| crystal | symmetry | system | functional | calculated E_gap [eV] | lab value |
|---|---|---|---|---|---|
| InGa2Sb3 | Cm | - | DFT-PBEsol | 0.00 | - |
| 3R-molybdenum disulphide | No. 160 | two-dimensional (2D) nanosheet, layer count 5 | DFT-HSE06 | 1.35 | - |
| ScInAlN3 | I4mm | - | DFT-r2SCAN | 1.29 | - |
| delafossite AgAlO2 | R-3m | - | HSEsol | 2.87 | band gap 3.2 eV (3-layer polytype, powder, diffuse reflectance) |
| Ga2SeS | No. 187 | - | PBE0 | 2.61 | - |
| ScAlN2 | No. 59 | - | DFT-PBEsol | 0.77 | - |
| Bi3Sb3Se4Te5 | No. 8 | two-dimensional (2D) nanosheet, 1-layer slab | HSE06@PBE | 1.09 | - |
| In2AlP2As | P3m1 | - | HSE06@PBE | 1.13 | - |
| SrCaNi4As4(0 1 0) slab | No. 12 | thickness t = 8.2 Å | DFT-PBEsol | 0.00 | - |
| cubic V4GaS8 | - | - | DFT-r2SCAN | 0.00 | band gap 0.26 eV (cubic lacunar spinel, single crystal, 300 K, infrared reflectivity) |
| Ge2Sb4Se3Te5 | No. 8 | - | r²SCAN+rVV10 | 0.47 | - |
| InGaAl3P2As3 | Cm | - | RPBE+D3 | 1.46 | - |